ordered Mg0.5Zn0.5O [I41/amd], at 5 GPa by r²SCAN → average lattice thermal conductivity at 300 K 21.19 W/mK, phonon thermal conductivity perpendicular to the c-axis at 300 K 22.01 W/mK, κL along the c axis at 300 K 19.55 W/mK, directionally averaged lattice thermal conductivity at 300 K without isotope scattering 21.56 W/mK
rhombohedral NbLiO3 [R3c] by r²SCAN → average lattice thermal conductivity at 300 K 4.732 W/mK, phonon thermal conductivity perpendicular to the c-axis at 300 K 4.285 W/mK, κL along the c axis at 300 K 5.626 W/mK, directionally averaged lattice thermal conductivity at 300 K without isotope scattering 4.742 W/mK [measured: thermal conductivity = 4.18 W/(m K), thermal conductivity = 4.5 W/(m K) (single crystal, in the basal plane, 300 K), thermal conductivity = 4.4 W/(m K) (single crystal, along c, 300 K)]
CuSiPS [R3m] by PBEsol (remark: doubtful) → average lattice thermal conductivity at 300 K 20.64 W/mK, κL along the c axis at 300 K 15.18 W/mK, directionally averaged lattice thermal conductivity at 300 K without isotope scattering 20.93 W/mK
Mg2SrAs2 [P-3m1] by PET-OMAD-S (machine-learned potential) → average lattice thermal conductivity at 300 K 6.478 W/mK, phonon thermal conductivity perpendicular to the c-axis at 300 K 6.530 W/mK, κL along the c axis at 300 K 6.374 W/mK, directionally averaged lattice thermal conductivity at 300 K without isotope scattering 6.542 W/mK
ZnSe by r²SCAN → average lattice thermal conductivity at 300 K 19.14 W/mK, directionally averaged lattice thermal conductivity at 300 K without isotope scattering 20.32 W/mK [measured: thermal conductivity = 18 W/(m K) (300 K, CVD material)]
ZrSrO2Te [P4mm] by r²SCAN (remark: doubtful: two programs disagree under PBEsol) → average lattice thermal conductivity at 300 K 8.546 W/mK, phonon thermal conductivity perpendicular to the c-axis at 300 K 10.12 W/mK, directionally averaged lattice thermal conductivity at 300 K without isotope scattering 8.672 W/mK
wurtzite CdSe [P63mc] by PET-OMat-S (machine-learned potential) → average lattice thermal conductivity at 300 K 8.505 W/mK, phonon thermal conductivity perpendicular to the c-axis at 300 K 8.103 W/mK, κL along the c axis at 300 K 9.308 W/mK, directionally averaged lattice thermal conductivity at 300 K without isotope scattering 8.686 W/mK [measured: thermal conductivity = 9 W/(m K) (295 K), thermal conductivity = 6.2 W/(m K) (hexagonal, point group 6mm, single crystal, in the basal plane, 293 K), thermal conductivity = 6.9 W/(m K) (hexagonal, single crystal, along c, undoped)]
InCu2BS4 [I-4] by PET-OMAD-S (machine-learned potential) → average lattice thermal conductivity at 300 K 3.741 W/mK, phonon thermal conductivity perpendicular to the c-axis at 300 K 3.744 W/mK, κL along the c axis at 300 K 3.736 W/mK, directionally averaged lattice thermal conductivity at 300 K without isotope scattering 3.771 W/mK
InGa3N4 [P3m1] by PET-MAD-S 1.6 (machine-learned potential) → average lattice thermal conductivity at 300 K 80.58 W/mK, phonon thermal conductivity perpendicular to the c-axis at 300 K 94.54 W/mK, κL along the c axis at 300 K 52.64 W/mK, directionally averaged lattice thermal conductivity at 300 K without isotope scattering 90.43 W/mK [measured: In0.25Ga0.75N (alloy, P63mc): thermal conductivity = 2.8 W/(m K) (film, 608 nm, 295 K, time-domain thermoreflectance)]
Al3NP2 [P-4m2], -1.5% uniaxial strain along [001] by PET-MAD-S 1.6 (machine-learned potential) → average lattice thermal conductivity at 300 K 40.81 W/mK, phonon thermal conductivity perpendicular to the c-axis at 300 K 45.32 W/mK, κL along the c axis at 300 K 31.78 W/mK, directionally averaged lattice thermal conductivity at 300 K without isotope scattering 40.81 W/mK
CsCl-type BaTe, at 1.5 GPa by PBEsol → average lattice thermal conductivity at 300 K 2.432 W/mK, directionally averaged lattice thermal conductivity at 300 K without isotope scattering 2.447 W/mK
ordered AlP0.5As0.5 [Pmc21], at 6 GPa by PET-MAD-S 1.6 (machine-learned potential) → average lattice thermal conductivity at 300 K 57.08 W/mK, directionally averaged lattice thermal conductivity at 300 K without isotope scattering 57.08 W/mK
MgKAs [P4/nmm] by PBEsol → average lattice thermal conductivity at 300 K 3.912 W/mK, phonon thermal conductivity perpendicular to the c-axis at 300 K 5.052 W/mK, κL along the c axis at 300 K 1.631 W/mK, directionally averaged lattice thermal conductivity at 300 K without isotope scattering 3.984 W/mK
ZnCdLi2P2 [R3m] by r²SCAN → average lattice thermal conductivity at 300 K 4.202 W/mK, phonon thermal conductivity perpendicular to the c-axis at 300 K 4.249 W/mK, κL along the c axis at 300 K 4.110 W/mK, directionally averaged lattice thermal conductivity at 300 K without isotope scattering 4.316 W/mK
Al2B3N5 [R3m] by PET-OMat-S (machine-learned potential) → average lattice thermal conductivity at 300 K 73.83 W/mK, phonon thermal conductivity perpendicular to the c-axis at 300 K 86.58 W/mK, directionally averaged lattice thermal conductivity at 300 K without isotope scattering 76.68 W/mK
anatase-type ZrO2, -1.2% biaxial strain in the (110) plane by PET-OMat-S (machine-learned potential) → average lattice thermal conductivity at 300 K 13.40 W/mK, phonon thermal conductivity perpendicular to the c-axis at 300 K 16.07 W/mK, κL along the c axis at 300 K 8.063 W/mK, directionally averaged lattice thermal conductivity at 300 K without isotope scattering 13.53 W/mK [measured: unstrained ZrO2 (phase not stated): thermal conductivity = 0.0195 W/(cm K) (ceramic, 298 K), thermal conductivity = 2 W/(m K) (273 to 1473 K), thermal conductivity = 2.09 W/(m K) (ceramic, 293 K, 3-10% porosity)]
GaAlCu2O4 [P-6m2], 2 + 2 superlattice by PET-MAD-S 1.6 (machine-learned potential) → average lattice thermal conductivity at 300 K 31.41 W/mK, phonon thermal conductivity perpendicular to the c-axis at 300 K 26.02 W/mK, κL along the c axis at 300 K 42.17 W/mK, directionally averaged lattice thermal conductivity at 300 K without isotope scattering 32.00 W/mK
LaOI [P4/nmm] by PET-OMat-S+D3(BJ) (machine-learned potential) → average lattice thermal conductivity at 300 K 5.096 W/mK, phonon thermal conductivity perpendicular to the c-axis at 300 K 6.981 W/mK, κL along the c axis at 300 K 1.327 W/mK, directionally averaged lattice thermal conductivity at 300 K without isotope scattering 5.099 W/mK
RhAsS [P213] by PET-MAD-S 1.6 (machine-learned potential) → average lattice thermal conductivity at 300 K 31.08 W/mK, directionally averaged lattice thermal conductivity at 300 K without isotope scattering 31.16 W/mK
GaAlP2 [P-4m2], -1.6% biaxial strain in the (110) plane by PET-OMat-S (machine-learned potential) → average lattice thermal conductivity at 300 K 39.75 W/mK, phonon thermal conductivity perpendicular to the c-axis at 300 K 45.02 W/mK, κL along the c axis at 300 K 29.20 W/mK, directionally averaged lattice thermal conductivity at 300 K without isotope scattering 40.83 W/mK
ZrSnO4 [Cmmm] by PET-OMat-S (machine-learned potential) → average lattice thermal conductivity at 300 K 22.70 W/mK, directionally averaged lattice thermal conductivity at 300 K without isotope scattering 23.27 W/mK
chalcopyrite AlCuS2, at 8 GPa by PET-MAD-S 1.6 (machine-learned potential) → average lattice thermal conductivity at 300 K 5.037 W/mK, phonon thermal conductivity perpendicular to the c-axis at 300 K 5.132 W/mK, κL along the c axis at 300 K 4.849 W/mK, directionally averaged lattice thermal conductivity at 300 K without isotope scattering 5.064 W/mK
CuBiSeO [P4/nmm], at 3 GPa by PET-OMAD-S (machine-learned potential) → average lattice thermal conductivity at 300 K 2.164 W/mK, phonon thermal conductivity perpendicular to the c-axis at 300 K 2.710 W/mK, κL along the c axis at 300 K 1.073 W/mK, directionally averaged lattice thermal conductivity at 300 K without isotope scattering 2.168 W/mK [measured: CuBiSeO (P4/nmm): thermal conductivity = 0.9 W/(m K) (298 K, undoped, total); CuBiSeO (P4/nmm) at ambient pressure: thermal conductivity = 0.89 W/(m K) (polycrystal, 90% dense, 300 K, laser flash)]
ordered CdS0.125Se0.875 [P3m1] by PET-OMAD-S (machine-learned potential) → average lattice thermal conductivity at 300 K 5.721 W/mK, phonon thermal conductivity perpendicular to the c-axis at 300 K 5.824 W/mK, κL along the c axis at 300 K 5.514 W/mK, directionally averaged lattice thermal conductivity at 300 K without isotope scattering 5.839 W/mK